Calculated properties

rock-salt BaTe
functional: DFT (PBEsol)
volume: 42 Å³ per atom
experimental value: volume 42.62 Å³/atom (diffraction)

In$_4$GaN$_4$Sb (R3m, #160)
functional: hybrid DFT (HSE06)
formation energy from the elements: 0.1 eV atom⁻¹

alpha-Ti (P6$_3$/mmc, #194)
functional: MS-PBEl
volume: 17 Å³ per atom
experimental value: volume 17.66 Å³/atom (diffraction)

MgZn$_3$Se$_3$Te (Amm2, #38), -3% equibiaxial strain in (001)
functional: GAM
theoretical E$_{gap}$: 1.1 eV

In3Ga2P3As2 (Imm2), +2% biaxial strain in the (001) plane
functional: HISS
theoretical E$_g$ (direct): 1.533 eV
elastic strain energy: 6.862 meV atom⁻¹
average in-plane stress (σ$_{xx}$ + σ$_{yy}$)/2 (tensile > 0): 2.233 GPa

RuPt$_2$Li (P4/mmm, #123)
functional: PET-OMAD-S (machine-learned potential)
elastic constant C$_{44}$: 74.98 GPa
VRH Poisson's ratio: 0.217
aggregate compressional wave velocity V$_P$: 4.086 km/s
transverse sound velocity v$_t$ of the polycrystalline aggregate: 2.455 km/s
elastic Debye temperature θ$_D$: 335.3 K

Mg$_2$SnGeAs$_2$P$_2$ (C2, #5)
functional: PET-MAD-S 1.6 (machine-learned potential)
volume: 25 Å³ per atom

SrCaBi$_2$O$_6$ (R3, #146), -0.75% equibiaxial strain in (10$\bar{1}$0)
functional: DFT (r2SCAN)
lowest zone-center optical phonon frequency (negative if imaginary): 87.57 cm⁻¹
average ε$_∞$: 4.580
static refractive index n(0) averaged over directions: 2.140